Simulation summary

SnSe2 (space group C2/m) by r2SCAN+rVV10 -> formation energy per atom -0.42 eV per atom [experimental value: SnSe2 (P-3m1): formation enthalpy = -121.34 kJ/mol]
LiBaMgGaSiN$_4$ (space group I-4) by r²SCAN -> K$_0$ 116 GPa
LiIn3Al2As4Te2 (space group P-4m2) by HSE -> computed smallest valence-to-conduction band separation at the same k-point 1.47 eV, computed band gap with SOC 1.32 eV
PtAl7F24 (space group P-1) by r²SCAN -> shear elastic modulus 59 GPa, elastic modulus 144 GPa
Li7BiSe2 (space group C2/m) by r²SCAN -> K$_0$ 31 GPa
Cu$_2$ZnGeSe$_2$S$_2$ (space group Pmn2$_1$) by PET-MAD corrected by r2SCAN, by classical dynamics (remark: an upper limit) -> log Cu tracer diffusivity (or upper bound) in the defect-free crystal at 600 K -8.36 log₁₀ of cm²/s, log σ$_{ion}$ (or upper bound) for Cu in the ideal lattice from DFT-corrected MLIP MD at T = 600 K -3.78 S/cm
Lu$_2$PtGe (space group P2$_1$/m) by r²SCAN -> atomic volume 21.3 A^3/atom
dinickel boride (space group Fm-3m) by r²SCAN -> atomic volume 9.3 A^3/atom [experimental value: Ni2B (I4/mcm): volume = 8.82 Å³/atom (diffraction)]
Ni3In2Se (space group R-3m) by r²SCAN -> density ρ 7.16 g/cm^3, decomposition energy (negative if stable) 175 meV/atom, atomisation energy per atom 3.67 eV per atom, density of states at the Fermi level 0.84 per eV per atom
Ti3TaC3Sb2 (space group P21/m) by r²SCAN -> K$_0$ 71 GPa
Li9Ag3As4 (space group I-42m) by r2SCAN+rVV10 -> magnetic moment per atom 0.00 Bohr magnetons per atom
Pt$_2$As (space group P6$_3$/mmc), (10-11) face by r²SCAN -> surface energy γ 1.14 J/m²
Li$_3$RaBa$_2$Y$_2$BiO$_9$ (space group C222$_1$) by r²SCAN -> density ρ 6.38 g/cm^3, decomposition energy (negative if stable) 37 meV/atom, atomisation energy per atom 5.25 eV per atom
La$_2$PF$_2$ (space group P-3m1) by GGA-PBEsol -> formation energy per atom -2.85 eV per atom
Sc$_2$Co$_3$Si (space group P6$_3$/mmc) by r²SCAN -> atomic volume 13.8 A^3/atom [experimental value: volume = 13.96 Å³/atom (diffraction)]
Pb$_2$Ac$_2$O$_7$ (space group Imma) by r2SCAN+rVV10 -> density ρ 9.37 g/cm^3, decomposition energy (negative if stable) 51 meV/atom, atomisation energy per atom 5.39 eV per atom
Li4(BH4)(NH2)3 (space group I213) by r²SCAN -> shear elastic modulus 12 GPa, elastic modulus 32 GPa
Ni$_3$CoO$_6$ (space group R3) by r²SCAN -> shear elastic modulus 97 GPa, elastic modulus 257 GPa
La2Bi (space group I4/mmm), (001) surface by r2SCAN+rVV10 -> electron work function 2.44 eV
Mo$_6$Os$_7$Ir$_2$N$_3$ (space group Pmm2) by r²SCAN -> K$_0$ 374 GPa
Ca$_9$Si$_4$O$_{16}$(O$_2$) (space group P2$_1$/c), (1 0 0) face by r²SCAN -> surface energy γ 1.41 J/m²
BaPa$_2$O$_6$ (space group Pnma) by r2SCAN, of the electrons alone, at long wavelengths -> birefringence δ 0.069, optical index n 2.041
CuZnSiP$_5$ (space group I-4) by r²SCAN -> atomic volume 17.9 A^3/atom
ilmenite-type MgSnO3 (space group R-3) by r2SCAN+rVV10 -> formation energy per atom -2.38 eV per atom
KDySe$_2$ (space group R-3m) by HSE (remark: 4f levels left out) -> computed E$_g$ 2.76 eV
LiBaP (space group P-6m2) by HSE -> formation energy per atom -1.01 eV per atom
ZrRuBeSi (space group F-43m), (1 1 0) face by GGA-PBEsol -> electron work function 3.87 eV
Zn$_4$ReN$_5$ (space group Cc) by HSE -> formation energy per atom -0.03 eV per atom
Co$_5$As$_2$ (space group P6$_3$cm) by r²SCAN -> magnetic moment per atom 0.78 Bohr magnetons per atom
Li$_4$Mg$_5$Ta$_2$O$_{12}$ (space group C2) by r²SCAN -> density ρ 5.21 g/cm^3, atomisation energy per atom 5.68 eV per atom
Sc3AlN2 (space group P63/mmc) by r2SCAN+rVV10 -> K$_0$ 136 GPa
Er$_3$As$_5$O$_{12}$ (space group P1) by r²SCAN -> shear elastic modulus 43 GPa, elastic modulus 108 GPa